orthorhombic AuNa2P in Cmcm, +1% uniaxial strain along [001] | PET-MAD-S 1.6 (machine-learned potential) (remark: without LO-TO splitting) | highest phonon wavenumber at q = 0 (without LO–TO splitting): 343 1/cm
monoclinic SnHfS4 in P21/m | PET-OMat-S (machine-learned potential) (remark: without LO-TO splitting) | highest phonon wavenumber at q = 0 (without LO–TO splitting): 326 1/cm
TiTaC2 in R-3m | r2SCAN (remark: without LO-TO splitting) | highest phonon wavenumber at q = 0 (without LO–TO splitting): 732 1/cm
rock-salt ScN in Fm-3m | PET-OMAD-S (machine-learned potential) (remark: without LO-TO splitting) | highest phonon wavenumber at q = 0 (without LO–TO splitting): 340 1/cm [observed: ScN (Fm-3m): highest zone-centre phonon = 340.7 cm⁻¹ (film, spectroscopic ellipsometry)]
monoclinic InScY2N4 in C2/m, -1.2% uniaxial strain along [001] | PBEsol (remark: without LO-TO splitting) | highest phonon wavenumber at q = 0 (without LO–TO splitting): 574 1/cm
SnGeO4 in I-4m2 | r2SCAN (remark: without LO-TO splitting) | highest phonon wavenumber at q = 0 (without LO–TO splitting): 817 1/cm
rhombohedral graphite (C), +0.75% biaxial strain in the (0001) plane | rev-vdW-DF2 (remark: without LO-TO splitting) | highest phonon wavenumber at q = 0 (without LO–TO splitting): 1509 1/cm [observed: unstrained C (diamond, Fd-3m): highest zone-centre phonon = 1332.3 cm⁻¹ (Raman)]
BN in P-6m2, -1% biaxial strain in the (0001) plane | GFN1-xTB (tight binding) (remark: without LO-TO splitting) | highest phonon wavenumber at q = 0 (without LO–TO splitting): 1316 1/cm [observed: unstrained BN (hexagonal, AA' stacking, P63/mmc): highest zone-centre phonon = 1366 cm⁻¹ (Raman spectroscopy)]
rhombohedral BaCO3 in R3m | MACE-MPA-0 (machine-learned potential) (remark: without LO-TO splitting) | highest phonon wavenumber at q = 0 (without LO–TO splitting): 1378 1/cm [observed: BaCO3 (Pnma): highest zone-centre phonon = 1520 cm⁻¹ (unpolarised Raman)]
monoclinic TiHfY2O7 in Cm | PBE (remark: without LO-TO splitting) | highest phonon wavenumber at q = 0 (without LO–TO splitting): 831 1/cm
tetragonal CuPt in P4/mmm, at 9 GPa | MEAM (force field) (remark: without LO-TO splitting) | highest phonon wavenumber at q = 0 (without LO–TO splitting): 216 1/cm
LaYO3 in P3m1, -1.5% biaxial strain in the (10-10) plane, other dimensions held | SevenNet-l3i5+D3(BJ) (machine-learned potential) (remark: without LO-TO splitting) | highest phonon wavenumber at q = 0 (without LO–TO splitting): 495 1/cm
tetragonal K2HF in P4/mmm, +3% biaxial strain in the (110) plane, other dimensions held | PBEsol (remark: without LO-TO splitting) | highest phonon wavenumber at q = 0 (without LO–TO splitting): 598 1/cm
rhombohedral PbHgO3 in R32 | SevenNet-l3i5 (machine-learned potential) (remark: without LO-TO splitting) | highest phonon wavenumber at q = 0 (without LO–TO splitting): 500 1/cm
rock-salt BiY | PBE (remark: without LO-TO splitting) | highest phonon wavenumber at q = 0 (without LO–TO splitting): 138 1/cm
CaSrO4 in I422, +1.5% uniaxial strain along [001] | vdW-DF2 (remark: without LO-TO splitting) | highest phonon wavenumber at q = 0 (without LO–TO splitting): 732 1/cm
cubic Ca2SbPO6 in Fm-3m, at 4 GPa | MACE-MPA-0 (machine-learned potential) (remark: without LO-TO splitting) | highest phonon wavenumber at q = 0 (without LO–TO splitting): 838 1/cm
InAlNSb in P3m1, +2% uniaxial strain along [0001], other dimensions held | LDA (remark: without LO-TO splitting) | highest phonon wavenumber at q = 0 (without LO–TO splitting): 647 1/cm
cubic CdIrLi2 in F-43m | r2SCAN (remark: without LO-TO splitting) | highest phonon wavenumber at q = 0 (without LO–TO splitting): 372 1/cm
alpha-Ti, +0.75% uniaxial strain along [0001] | EAM (force field) (remark: without LO-TO splitting) | highest phonon wavenumber at q = 0 (without LO–TO splitting): 310 1/cm
orthorhombic TaHfSiO6 in Imm2 | SevenNet-0 (machine-learned potential) (remark: without LO-TO splitting) | highest phonon wavenumber at q = 0 (without LO–TO splitting): 712 1/cm
rhombohedral HTaO3 in R-3 | PET-MAD-S 1.6+D3(BJ) (machine-learned potential) (remark: doubtful: it relaxed to a cell whose proportions differ from the given one's by over 8%; without LO-TO splitting) | highest phonon wavenumber at q = 0 (without LO–TO splitting): 1362 1/cm
ZrHfO4, freestanding sheet, -1% uniaxial strain in its plane, at right angles to a shortest lattice vector | PBEsol (remark: without LO-TO splitting) | highest phonon wavenumber at q = 0 (without LO–TO splitting): 646 1/cm
wurtzite CuCl, -1.6% uniaxial strain along [1-100] | PBE (remark: without LO-TO splitting) | highest phonon wavenumber at q = 0 (without LO–TO splitting): 248 1/cm [observed: unstrained CuCl (F-43m): highest zone-centre phonon = 166 cm⁻¹ (4.2 K, inelastic neutron scattering)]